PBEsol+D3 gives GeSiN2S [Cm] a computed Eg of 2.80 eV.

PBEsol predicts that a (001) film of CoIrSi2 (about 9 Å thick, with Pt for the outermost Ir) has a computed Eg of 0.00 eV.

PBE+D3(BJ) gives a sheet of Sb4Se3Te3 [C2/m] (1 layer) a computed Eg of 0.61 eV. In the lab, bulk Sb2Se1.5Te1.5 (alloy) shows an optical gap of 0.09 eV (optical properties).

PBE predicts that CrWO6 [P4/mmm] (remark: doubtful) has a computed Eg of 0.00 eV.

PBE+D3(BJ) predicts that the FeB-type lanthanum monosilicide(001) surface [Pnma] (5.9 Å film) has a computed Eg of 0.00 eV. In experiments on bulk LaSi (Pnma), the band gap is 0 eV (a metal, no gap).

HSE06 predicts that a (10-10) film of Li3LaBi2 (about 12 Å thick, with In for the outermost Li) has a computed Eg of 0.00 eV.

LDA gives In9Ni2K [P6/mmm] a computed Eg of 0.00 eV.

vdW-DF2 gives NiPtSi2 [P4mm] a computed Eg of 0.00 eV.